bcc Ag; HSE12s; theoretical band gap 0.0 eV [experimental value: Ag (Fm-3m): band gap = 0 eV (a metal, no gap)]
In2Pb2S3Po2 (P-3m1), biaxially strained by +2.4% in the (0001) plane; BEEF-vdW (remark: doubtful: the gap is so narrow that the bands may be crossed or inverted); theoretical band gap 0.1 eV
VNbO5 (P4/nmm), [001] axis strained uniaxially by -1%; DFT-HSE06; theoretical band gap 3.0 eV
SnSiN2 (Ima2), pressurized to 20 GPa; DFT-r2SCAN; theoretical band gap 0.0 eV
Zn4AuHf (P6/mmm); DFT-PBEsol; theoretical band gap 0.0 eV
NbPtS2Se2 (Cm); BEEF-vdW; theoretical band gap 0.0 eV
Ga2SeS (Cm), [100] axis strained uniaxially by -3%; GW (G0W0 from PBEsol) (remark: doubtful: the step to a band edge, which was taken from another method's bands, may not hold here); theoretical band gap 2.1 eV
tetragonal RhTi; vdW-DF3-opt2; theoretical band gap 0.0 eV [experimental value: RhTi (phase not stated): band gap = 0 eV (a metal, no gap)]